DFT results

Task: estimate the DFT (PBEsol) result for Sc3Ni2Ga in #123.
Answer: average volume per atom 16.2 Å³ per atom

Task: estimate the mBEEF result for Na2InSbIBr5 in #1 (remark: doubtful: it includes the strain energy of another functional's geometry).
Answer: formation enthalpy -1.13 eV atom⁻¹

Q: What does r2SCAN meta-GGA give for Zr5Zn in #189 (under +1.5% shear between [1-100] and [11-20])?
A: The lowest q = 0 optical phonon frequency ν_opt (minus sign if imaginary) is 70.28 cm-1.

Task: estimate the DFT (PBEsol) result for InAl5As6 in #156.
Answer: formation enthalpy -0.38 eV atom⁻¹

Measurements on unstrained BaO2 (C11, I4/mmm) find a static permittivity of 10.7 (at 2 MHz).
Q: What does GAM give for BaO2 in #63 (uniaxial strain ∥ [010]: -1.2%) (remark: doubtful: it relaxed to a cell whose proportions differ from the given one's by over 8%)?
A: The static dielectric constant κ is 8.7.

Task: estimate the HSE06 hybrid DFT result for Sr2AsI in #166.
Answer: average volume per atom 36.3 Å³ per atom

Q: What does r2SCAN meta-GGA give for BaRaTe6 in #81?
A: The formation enthalpy is -1.05 eV atom⁻¹.

Q: What does DFT (PBEsol) give for Y3C in #71 (remark: without LO-TO splitting)?
A: The highest Γ-point phonon frequency is 389 cm-1.

Q: What does r2SCAN meta-GGA give for Li5NBr2 in Immm (+3.38% shear strain between [010] and [100])?
A: The lowest q = 0 optical phonon frequency ν_opt (minus sign if imaginary) is 78.87 cm-1.

Experiment gives Rb2NbCl6 (Fm-3m) a formation enthalpy of -1619 kJ/mol.
Q: What does DFT (PBEsol) give for Rb2NbCl6 in #225?
A: The formation enthalpy is -1.69 eV atom⁻¹.

Q: What does vdW-DF give for MgSbO2F in #11 (uniaxial strain ∥ [001]: -1%)?
A: The computed band-gap energy is 3.58 eV.

In the lab, unstrained BeO (P63mc) shows an electronic permittivity of 2.93 (infrared Lorentz oscillator parameter). In the lab, unstrained BeO (hexagonal, P63mc) shows a refractive index of 1.72 (at 589 nm).
Task: estimate the r2SCAN meta-GGA result for alpha-BeO (uniaxial strain ∥ [1-100]: +1%).
Answer: lowest q = 0 optical phonon frequency ν_opt (minus sign if imaginary) 339.4 cm-1, orientationally averaged electronic relative permittivity ε_r,∞ 2.949 and n_∞ (orientational average) 1.717

Q: What does MACE-MPA-0 (machine-learned potential) give for TiVWN3 in P-6?
A: The formation enthalpy is -0.95 eV atom⁻¹.

Task: estimate the SCAN result for Si7C in #115 (biaxial ε_∥ = +1%, (001) plane).
Answer: computed band-gap energy 0.00 eV

Q: What does vdW-DF3-opt2 give for GaAl2PAs2 in Immm?
A: The average volume per atom is 18.1 Å³ per atom.

Measurements on unstrained Sb2Se3 (Pnma) find a band gap of 1.18 eV (298 K).
Task: estimate the HSE06+D3 result for antimonselite (Sb2Se3) ((100) in-plane biaxial strain of -3%, no out-of-plane cell relaxation).
Answer: computed band-gap energy 1.17 eV

Task: estimate the DFT (PBEsol) result for CuZnHgBTe4 in I-4.
Answer: formation enthalpy -0.04 eV atom⁻¹

Task: estimate the r2SCAN meta-GGA result for In3Ga2Sb5 in #160 (remark: without LO-TO splitting).
Answer: highest Γ-point phonon frequency 212 cm-1

Task: estimate the HSE06 hybrid DFT result for NbPtCu4 in #216 (biaxial ε_∥ = +1.6%, (110) plane).
Answer: computed band-gap energy 0.00 eV

Q: What does DFT-LDA give for Ba2Rh4Ge2AsP in #38 (remark: doubtful: it includes the strain energy of another functional's geometry)?
A: The formation enthalpy is -0.84 eV atom⁻¹.

Task: estimate the DFT (PBEsol) result for hcp Cd in P63/mmc (-2.25% uniaxial strain along [11-20], other dimensions held) (remark: without LO-TO splitting).
Answer: highest Γ-point phonon frequency 120 cm-1

Task: estimate the DFT (PBEsol) result for Hf2TiN in #65 (remark: without LO-TO splitting).
Answer: highest Γ-point phonon frequency 675 cm-1

As measured, Ge (Fd-3m) at ambient pressure has a volume of 22.63 Å³/atom (diffraction).
Task: estimate the PET-OMAD-S (machine-learned potential) result for α-Ge (at a pressure of 2 GPa).
Answer: average volume per atom 22.1 Å³ per atom

Task: estimate the GFN1-xTB (tight binding) result for InGa5As6 in #157.
Answer: lowest q = 0 optical phonon frequency ν_opt (minus sign if imaginary) 40.59 cm-1

Q: What does r²SCAN+D3(BJ) give for Hf2TaSe3Te3 in P3m1 (-3% biaxial strain in the (0001) plane)?
A: The cell length a is 3.642 Å, the unit-cell parameter c is 19.88 Å, the density is 8.419 g/cm3, the mean nearest-neighbour distance is 2.713 Å, the minimum first-shell distance around Se is 2.603 Å and the distance from selenium to the furthest atom in its first coordination sphere is 2.647 Å.

Task: estimate the PET-OMat-S (machine-learned potential) result for HfFeGa5 in #123.
Answer: formation enthalpy -0.31 eV atom⁻¹

Task: estimate the BEEF-vdW result for KAuSe2 in #127.
Answer: lowest q = 0 optical phonon frequency ν_opt (minus sign if imaginary) 17.94 cm-1

Task: estimate the DFT (PBEsol) result for YRhF6 in #148 (remark: without LO-TO splitting).
Answer: highest Γ-point phonon frequency 621 cm-1

Q: What does optB86b-vdW give for Na2PtI6 in #148 (remark: doubtful: it includes the strain energy of another functional's geometry)?
A: The formation enthalpy is -0.98 eV atom⁻¹.

Task: estimate the r2SCAN meta-GGA result for Sc2BiS4 in #12.
Answer: formation enthalpy -1.57 eV atom⁻¹

Task: estimate the BEEF-vdW result for NbRh in P4/mmm (+0.8% biaxial strain in the (100) plane) (remark: without LO-TO splitting).
Answer: highest Γ-point phonon frequency 208 cm-1

Q: What does DFT (PBEsol) give for HfTaWMo in #47 (using the TiTaWMo cell parameters) (remark: without LO-TO splitting)?
A: The highest Γ-point phonon frequency is 235 cm-1.